Computed values

crystal  symmetry  functional  formation enthalpy [eV/atom]  expt.
orthorhombic titanium disilicide  Cmcm  r2SCAN  -0.55  TiSi2 (Fddd): formation enthalpy = -170.9 kJ/mol (powder, high-temperature calorimetry)